Simulation summary

At the LDA level, HfSnS2Se2 (P3m1) (at p = 1 GPa) shows a calculated lowest direct bandgap of 1.189 eV.
According to PBEsol, Li4TeSeO8 (Amm2) (biaxially strained by -3% in the (001) plane) has a calculated lowest direct bandgap of 2.378 eV.
At the GW (G₀W₀@PBE) level, cubic perovskite lead metastannate (keeping the CaSnO3 lattice) shows a calculated lowest direct bandgap of 4.038 eV. Experiment gives unstrained PbSnO3 (Fd-3m) a band gap of 2.8 eV (powder, UV-vis diffuse reflectance).
At the GW (G₀W₀@PBE) level, Al4N3P (P-6m2) shows a calculated lowest direct bandgap of 2.621 eV.
According to PBE, SrCaTi2O6 (P4/mmm) (at 8 GPa) has a calculated lowest direct bandgap of 2.163 eV.
At the HSE06@PBE level, Cd3STe2 (Cm) (-2.4% biaxial strain in the (001) plane) shows a calculated lowest direct bandgap of 0.882 eV.
At the HSE06@PBE level, Ga2AlBAs4 (Pm) shows a calculated lowest direct bandgap of 0.771 eV.
According to LAK, Mg3Zn3S5Se (P3m1) (uniaxially strained by -2.25% along [11-20], zero transverse strain) has a calculated lowest direct bandgap of 2.812 eV.
According to HSE06@PBE, CaBaZr2O6 (P4/mmm) (keeping the CaPbZr2O6 lattice) has a calculated lowest direct bandgap of 5.474 eV.
According to GW (G₀W₀@PBE), KPbCl3 (Pm-3m) has a calculated lowest direct bandgap of 3.323 eV.
At the PBE level, Ca2HfZrS6 (R3) (at 4 GPa) shows a calculated lowest direct bandgap of 1.534 eV.
At the HSE06@PBE level, t-elemental selenium shows a calculated lowest direct bandgap of 1.895 eV. As measured, Se (P3221) has a smallest direct gap of 1.95 eV (at an unstated temperature).
According to HSE06@PBE, W2SSe3 (P3m1) has a calculated lowest direct bandgap of 1.761 eV.
According to HSE06, a 2D sheet of BiSbSe3 (+4% in-plane biaxial strain) has a calculated lowest direct bandgap of 1.386 eV.
At the LAK level, GaB3N2As2 (Pmm2) (at p = 2 GPa) shows a calculated lowest direct bandgap of 1.099 eV.
At the r²SCAN+rVV10 level, half-Heusler ScPdSb (F-43m) (+2.25% biaxial strain in the (110) plane) (remark: doubtful: the gap is so narrow that the bands may be crossed or inverted) shows a calculated lowest direct bandgap of 1.084 eV.
According to GW (G₀W₀@PBE), half-Heusler TiPtSn (F-43m) (biaxially strained by +3% in the (001) plane) has a calculated lowest direct bandgap of 1.532 eV.
According to PBE0@PBE, In3GaSe3S (P3m1) (biaxially strained by -0.5% in the (0001) plane) has a calculated lowest direct bandgap of 1.826 eV.
At the PBE0@PBE level, a sheet of WMoSe4 (+2% biaxial strain in its plane) shows a calculated lowest direct bandgap of 2.422 eV.
According to HSE06, carbon (Fd-3m) has a calculated lowest direct bandgap of 6.980 eV. Experimentally, it has a smallest direct gap of 7.4 eV (diamond, 298 K).
At the r²SCAN+D3(BJ) level, arsenic(III) selenide (C2/m) (uniaxially strained by +2% along [001]) shows a calculated lowest direct bandgap of 0.828 eV. In experiments on unstrained As2Se3 (phase not stated), the smallest direct gap is 2.2 eV (single crystal, optical absorption and photoconduction).
At the PBEsol+SOC level, rock-salt rubidium iodide (Fm-3m) (at p = 1.5 GPa) shows a calculated lowest direct bandgap of 3.594 eV. Experimentally, RbI (Fm-3m) at ambient pressure has an optical gap of 5.7 eV (lowest absorption peak).
According to HSE06, strontium titanium oxide (R3m) (keeping the BaTiO3 lattice) has a calculated lowest direct bandgap of 4.503 eV. As measured, unstrained SrTiO3 (cubic perovskite) has a smallest direct gap of 3.75 eV (Γ-Γ).
At the PBE level, h-scandium(III) nitride (relaxed from P63/mmc) shows a calculated lowest direct bandgap of 1.162 eV. Experiment gives ScN (rock-salt, Fm-3m) a smallest direct gap of 2.1 eV.
At the PBE level, Cs2NaScBr6 (Fm-3m) (on the lattice of Cs2NaScI6) shows a calculated lowest direct bandgap of 3.061 eV.
At the r2SCAN level, Mg2CdZn2Te5 (Imm2) shows a calculated lowest direct bandgap of 1.933 eV.
At the PBE0@PBE level, Hf2Zr2SnS10 (P-3m1) (biaxially strained by +0.75% in the (0001) plane) shows a calculated lowest direct bandgap of 3.221 eV.
At the HSE06@PBE level, Cs2Te3 (Cmc21) (+0.75% shear strain between [100] and [010]) shows a calculated lowest direct bandgap of 1.159 eV.
At the LDA level, ordered PbS0.2Te0.8 (I4/mmm) (at p = 2 GPa) shows a calculated lowest direct bandgap of 0.309 eV.
According to LDA, Hf2SiN4 (Pm) has a calculated lowest direct bandgap of 2.312 eV.
According to PBEsol, Na2TiMoO6 (R3) (-3% biaxial strain in the (0001) plane) has a calculated lowest direct bandgap of 2.086 eV.
At the PBEsol0 level, ordered In0.5Al0.5P (P-4m2) (biaxially strained by -1% in the (001) plane) shows a calculated lowest direct bandgap of 3.204 eV. In the lab, In0.5Al0.5P (alloy, F-43m) shows a smallest direct gap of 2.61 eV (film, 6e+17 carriers per cm³, p-type cladding layer in laser structure, photoreflectance).